DFT results

When Tl2Mg2S3 (R-3m) is calculated with r²SCAN, the compression modulus is 25 GPa.

Experimentally, SiC (3C, F-43m) has a smallest direct gap of 6.0 eV (298 K). When SiC (P-6m2) is calculated with HSE06, the theoretical direct band gap is 3.83 eV.

When Mg4Zn4P12ON24 (R3m) is calculated with r²SCAN+rVV10, the total magnetic moment per atom is 0.00 μB/atom.

We ran r²SCAN+rVV10 on GaAlGeO5 (P-1) and found that its formation energy per atom is -2.42 eV per atom.

We ran HSE06 on Bi2ZnSnO8 (C2/c) and found that its theoretical VBM–CBM gap is 1.07 eV.

We ran r²SCAN on the (113) surface of BaLaPd4Si4 (P4/mmm) (remark: perhaps lowered by a distortion) and found that its γ_surf is 0.99 J m-2.

We ran r²SCAN+rVV10 on Ca3MgRu2Si2 (P4/nmm) and found that its compression modulus is 46 GPa.

We ran r²SCAN on a (0 0 1)-oriented Li3Hf9N11 surface (P2/m) and found that its γ_surf is 0.41 J m-2.

We ran r²SCAN+rVV10 on a (1 2 3)-oriented PbCdI4 surface (I41/a) and found that its γ_surf is 0.23 J m-2.

When Mg6Ga2As2Se5 (R-3m) is calculated with r²SCAN+rVV10, the formation energy per atom is -1.12 eV per atom.

We ran r²SCAN on a neutral vacant In site in In2Ti2Ta2N3 (R-3m) (In-rich) and found that its defect formation enthalpy ΔHf is 0.69 eV.

When a neutral vacant N site in rock-salt MnN (Fm-3m) (N-rich) is calculated with r²SCAN, the defect formation enthalpy ΔHf is 0.75 eV.

We ran HSE06 (on a learned potential's structures, which DFT didn't relax again where its forces were small, with any size correction from that potential's own relaxations, and in HSEsol's lattice) on Sr2Sb2O7 (Fd-3m) (ion: Cu, by: interstitial, directions: 1) and found that its lowest barrier to long-range interstitial Cu migration with the HSE06 hybrid functional is 2.37 eV.

When a (1 0 2)-oriented CuMg2ScTe4 surface (I-4) is calculated with r²SCAN+rVV10, the γ_surf is 0.47 J m-2.

As measured, Ca3SiO (Pnma) has a volume of 20.98 Å³/atom (diffraction). We ran HSE06 on Ca3SiO (R-3) and found that its atomic volume is 23.4 Å³ per atom.

We ran r²SCAN on BaTb2O4 (Pnma) and found that its density is 7.81 g/cm^3 and its E_hull (compound itself excluded from the hull) is -30 meV/atom.

When L12 CoNi3 (Pm-3m) is calculated with r²SCAN, the shear modulus is 92 GPa and the Young's modulus of elasticity is 241 GPa.

When Hg2PdSb2F18 (P-3) is calculated with r²SCAN+rVV10, the total magnetic moment per atom is 0.00 μB/atom.

When a (0 0 1)-oriented NaSr5Zn6O12 surface (Pmn21) is calculated with r²SCAN, the γ_surf is 1.03 J m-2.

We ran r²SCAN on the (100) surface of Ba16Pt8O23Se (Amm2) and found that its γ_surf is 0.49 J m-2.

When CrTi2O6 (I41/amd) is calculated with r²SCAN (remark: the magnetic order is undecided), the total magnetic moment per atom is 0.22 μB/atom.

When AlSi6C7H (P-3m1) is calculated with HSE06, the theoretical VBM–CBM gap is 2.91 eV.

We ran r²SCAN on MgHfZr2N4 (P4/mmm) and found that its compression modulus is 250 GPa.

We ran r²SCAN+rVV10 on a (10-10)-oriented LiMgSb surface (P63mc) (another termination) (remark: may be polar) and found that its γ_surf is 0.99 J m-2.